First-principles data

Within rev-vdW-DF2, a neutral Sc vacancy defect in Sc₂Ge₂Te₅ (space group P3̄m1) (36 atoms per supercell) (remark: doubtful: the moment doesn't fit the electron count, so bands are partly filled on this k-mesh) is found to have a net spin moment of the cell of 0.778 μB and a largest spin moment on one atom of 0.125 μB.

The (110) surface of HgZnO2 (space group Cmmm) (18.3 Å film) was studied in PBE, where its ionization potential equals 5.70 eV.

Within rigid-ion Morse (force field), SnSiO₄ (space group Pnc2) (remark: doubtful: it relaxed to a cell whose proportions differ from the given one's by over 8%) is found to have a shear modulus (Hill average) of 106.7 GPa, a Young's modulus (Hill average) of 266.2 GPa, a highest zone-centre vibration of the computed cell of 956.6 cm⁻¹, a Poisson's ratio (Hill average) of 0.247, a longitudinal speed of sound in a polycrystal of 7.572 km/s and a transverse speed of sound in a polycrystal of 4.387 km/s.

Within PET-OMAD-S+D3(BJ) (machine-learned potential), the (100) B₂Te₅ surface (space group I4/m) (thickness t = 3.8 Å) (remark: doubtful: the cell's symmetry or starting geometry may have kept it from a lower structure) is found to have a surface energy of 0.59 J/m².

Within PBE, the (100) GaNO₄ surface (space group I4̄) (thickness t = 4.5 Å) is found to have an ionization potential of 7.46 eV.

Within PBEsol, cubic CsSnCl3 (space group Pm-3m) is found to have a volume of 33.5 Å³ per atom. In the lab, it shows a volume of 33.35 Å³/atom (diffraction).

A neutral Ga-on-Al antisite in Ga3Al2As2Sb3 (space group Cm) (30-atom cell) was studied in PBEsol, where its mean outward shift of the defect site's first shell of neighbours equals -0.012 Å and its largest shift of a host atom equals 0.017 Å.

Within r2SCAN+D3(BJ), a 2D slab of In₂SeS (space group P6₃mc) (1 ML) (remark: doubtful) is found to have an ionization potential of 6.57 eV.